First-principles data

Within r2SCAN0, K<sub>3</sub>Lu(PO<sub>4</sub>)<sub>2</sub> [P-3, trigonal] is found to have a mean atomic volume of 15 Å³/atom. Measurements on it find a volume of 14.68 Å³/atom (diffraction).

Within Eliashberg theory (on r2SCAN's linear response, with PBEsol's spin-orbit correction), CsPt<sub>2</sub>P<sub>2</sub> [C2/m, monoclinic] is found to have a λ × mean-squared phonon energy from r2SCAN (SOC correction included, if any) of 217 meV² and an electron-phonon-coupling-weighted log-average phonon energy of 12.8 meV.

AgAl3P2Te2 [P-4m2] was studied in full matrix elements in PBEsol, on HSE06's bands, where its μ<sub>p</sub> (full-matrix-element calculation) equals 41 cm² V⁻¹ s⁻¹.

MgAl2GeN4 [Pmn21] was studied in HSE06, where its calculated direct band gap equals 4.87 eV, its mass density equals 3.90 g/cm3 and its decomposition energy (negative if stable) equals 6 meV per atom.

Within Boltzmann equation in r2SCAN, with Zn's mass set to 24.3, Cd2ZnS3 [Cmc21] (temperature: 300, mass of: Zn, mass: 24.3) is found to have an orientation-averaged phonon thermal conductivity at 300 K from the Boltzmann transport equation using r²SCAN and a modified mass for one element of 6.82 W/mK, a lattice thermal conductivity along the most conductive direction at 300 K (BTE, r2SCAN, atomic mass of one element changed) of 7.38 W/mK, a κ<sub>lat</sub> along the lowest-conductivity axis (T = 300 K, BTE, r²SCAN, mass of one atomic species changed) of 6.27 W/mK, a κ<sub>L</sub>,max/κ<sub>L</sub>,min at 300 K (r²SCAN, BTE, mass of one element modified) of 1.18, an isotopically pure average lattice thermal conductivity at 300 K (r2SCAN, BTE, one element's mass changed) of 6.98 W/mK and an average phonon linewidth-to-frequency ratio at 300 K from the r2SCAN Boltzmann transport equation with the mass of one element modified of 1.48 %.

The (015) surface of NbV2B4 [Immm] was studied in r2SCAN, where its surface energy σ equals 3.1 J m-2.

Within TASK, Hg<sub>4</sub>O<sub>3</sub>F<sub>2</sub> [C2/c, monoclinic] is found to have a calculated offset of the lowest direct gap above the band gap from the TASK meta-GGA of 0.29 eV.

MgMo2O5 [Cmcm] was studied in r2SCAN+U, where its E<sub>f</sub> equals -2.2 eV atom⁻¹.

Within r2SCAN, TaVB<sub>3</sub> [Cmcm, orthorhombic] is found to have a mean atomic volume of 9 Å³/atom.

Within r2SCAN, CuIn<sub>3</sub>P<sub>2</sub>Te<sub>2</sub> [P-4m2, tetragonal] is found to have a mean atomic volume of 28 Å³/atom.

Within r2SCAN, Ti5VC5 [C2/m] is found to have a bulk modulus B of 236 GPa.

Within r2SCAN+U, Ag<sub>3</sub>FeV<sub>2</sub>O<sub>8</sub> [C2/c, monoclinic] is found to have a maximum atomic magnetic moment μ<sub>max</sub> of 4.00 μB, a saturation magnetisation μ_0M_s of 0.00 T and an energy by which FM order is favored over the best competing order of -3 meV per magnetic atom.